Calculated properties

trigonal CdMgSSe (space group P3m1); GGA-PBEsol; formation energy from the elements: -0.95 eV atom⁻¹
hexagonal Ti2CSb (space group P6_3/mmc); HSE; formation energy from the elements: -0.80 eV atom⁻¹
Ti2V4CN5 (space group P3m1); GGA-PBEsol; formation energy from the elements: -1.20 eV atom⁻¹
rhombohedral NaBiHf2O6 (space group R3); LDA (remark: doubtful: it includes the strain energy of another functional's geometry); formation energy from the elements: -3.05 eV atom⁻¹
orthorhombic Ga2In3As3Sb2 (space group Imm2); r2SCAN+D4; formation energy from the elements: -0.28 eV atom⁻¹
tetragonal HfTiNb2Ge2 (space group I4mm); OFR2 (remark: doubtful: it includes the strain energy of another functional's geometry); formation energy from the elements: -0.59 eV atom⁻¹
rhombohedral Na2LiAc3Sb3H3 (space group R32); r²SCAN; formation energy from the elements: -0.91 eV atom⁻¹
tetragonal Mn5Al (space group P4/mmm); LAK (remark: doubtful: it includes the strain energy of another functional's geometry); formation energy from the elements: 0.19 eV atom⁻¹
tetragonal Ba2InO3Cl (space group P4/nmm); r2SCAN+D3(BJ); formation energy from the elements: -2.65 eV atom⁻¹
orthorhombic Ti3Mo (space group Immm); PET-MAD-S 1.6 (machine-learned potential); formation energy from the elements: -0.10 eV atom⁻¹
tetragonal ZrNb2N (space group P4/nmm); r²SCAN; formation energy from the elements: -0.93 eV atom⁻¹
SrMgBr2 (space group R-3m); GGA-PBEsol; formation energy from the elements: -1.35 eV atom⁻¹
monoclinic BaSr2CaSe4 (space group P2/m); HSE (remark: doubtful: it includes the strain energy of another functional's geometry); formation energy from the elements: -2.23 eV atom⁻¹
orthorhombic Sr4SbCl5 (space group Immm); PET-OMat-S (machine-learned potential); formation energy from the elements: -2.24 eV atom⁻¹
tetragonal La3Sn (space group I4/mmm); BEEF-vdW; formation energy from the elements: -0.44 eV atom⁻¹
hexagonal SrHfAu2Ga2 (space group P-6m2); PET-OMat-S (machine-learned potential); formation energy from the elements: -0.62 eV atom⁻¹
rhombohedral Al7P4Sb3 (space group R3m); SevenNet-0 (machine-learned potential); formation energy from the elements: -0.38 eV atom⁻¹
tetragonal RbK4CuO2Te (space group P4/mmm); r²SCAN; formation energy from the elements: -1.22 eV atom⁻¹
tetragonal SrAg2Si2 (space group I4/mmm); PBEsol+D3 (remark: doubtful: it includes the strain energy of another functional's geometry); formation energy from the elements: -0.39 eV atom⁻¹
cubic V3W5 (space group Im-3m); HSE (remark: doubtful: it includes the strain energy of another functional's geometry); formation energy from the elements: -0.09 eV atom⁻¹
monoclinic AcAlTe2 (space group P2_1/m); GGA-PBEsol; formation energy from the elements: -1.01 eV atom⁻¹
hexagonal CaNi3Al2 (space group P6/mmm); r2SCAN+rVV10; formation energy from the elements: -0.45 eV atom⁻¹
NbZr3Ga2 (space group Fmm2); HSE (remark: doubtful: it includes the strain energy of another functional's geometry); formation energy from the elements: -0.49 eV atom⁻¹
TaNb3Mo3Al (space group R3); PET-OMAD-S (machine-learned potential); formation energy from the elements: -0.08 eV atom⁻¹
cubic GeTe; LDA; formation energy from the elements: -0.06 eV atom⁻¹ [experiment: GeTe (R3m): formation enthalpy = -32.64 kJ/mol, or -0.16912 eV/atom (298 K)]
Nb2TiMo (space group F-43m); RPA@r2SCAN; formation energy from the elements: 0.01 eV atom⁻¹
tetragonal BaPtSi3 (space group I4mm); GGA-PBEsol; formation energy from the elements: -0.71 eV atom⁻¹
trigonal CsRb2I3 (space group P-3m1); HSE; formation energy from the elements: -1.73 eV atom⁻¹
monoclinic SnFe2I6 (space group C2/m); r²SCAN (remark: doubtful: it includes the strain energy of another functional's geometry); formation energy from the elements: -0.53 eV atom⁻¹
orthorhombic K2TaNbO6 (space group Imm2); MACE-MPA-0 (machine-learned potential); formation energy from the elements: -2.71 eV atom⁻¹
cubic Ti3TaN (space group Pm-3m); LDA; formation energy from the elements: -0.99 eV atom⁻¹
hexagonal AgCN (space group P6mm); RPA@r2SCAN; formation energy from the elements: 0.49 eV atom⁻¹ [experiment: AgCN (R3m): formation enthalpy = 146 kJ/mol (298 K, tabulated standard enthalpy)]